| crystal | space group | case | measured | functional | remark | calculated smallest direct gap [eV] |
|---|---|---|---|---|---|---|
| zinc-blende AlAs | F-43m | at 4 GPa | AlAs (zincblende, F-43m) at ambient pressure: smallest direct gap 3.03 eV (300 K, excitonic gap, high impurity content, photoluminescence) | GW (G₀W₀@PBE) | - | 3.402 |
| TiSi₂C₃ | P3m1 | +0.75% biaxial strain in the (0001) plane | - | DFT (LDA) | - | 1.228 |
| wurtzite aluminium nitride | - | -1% biaxial strain in the (0001) plane | unstrained AlN (wurtzite, P63mc): band gap 6.0 eV (300 K) | GLLB-SC | - | 6.738 |
| ordered AlP₀.₅Sb₀.₅ | P4̄m2 | +2.4% uniaxial strain along [110], other dimensions held | - | GW (G₀W₀@PBE) | - | 1.163 |
| GaAl₂P₃ | I4̄m2 | +1.6% uniaxial strain along [001] | - | GW (G₀W₀@PBE) | doubtful: the k-mesh, or the interpolation on it, may be too coarse | 2.686 |
| rock-salt strontium monoselenide | - | -1.6% uniaxial strain along [110] | unstrained SrSe (NaCl type, Fm-3m): smallest direct gap 4.47 eV (single crystal, 2 K, direct gap at X point) | PBE0@PBE | - | 4.328 |
| Cs2HgO2 | I4/mmm | - | - | HSE06@PBE | - | 3.711 |
| delafossite copper aluminum dioxide | R3̄m | - | - | DFT-PBEsol | - | 2.558 |
| tetragonal lead(II) titanate | - | - | - | DFT-PBEsol | - | 2.360 |
| half-Heusler ZrCoSb | - | - | - | revTPSS | - | 1.750 |
| cadmium dichloride | R3̄m | +2.4% biaxial strain in the (0001) plane, other dimensions held | unstrained CdCl2 (R-3m): band gap 6.4 eV (single crystal, near-normal-incidence reflectance) | revPBE+D3(BJ) | - | 3.617 |
| K₂CuP | Cmcm | - | - | DFT (LDA) | - | 1.058 |
| cesium hexaiodotellurate(IV) | Fm3̄m | at 1 GPa | - | HSEsol | - | 2.148 |
| ScInGaN₃ | P3m1 | - | - | GW (G₀W₀@PBE) | - | 2.574 |
| hexagonal lanthanum oxysulphide | P3̄m1 | - | - | HSE06@PBE | - | 4.782 |
| perovskite KMgF3 | Pm-3m | - | - | DFT-PBE | - | 7.254 |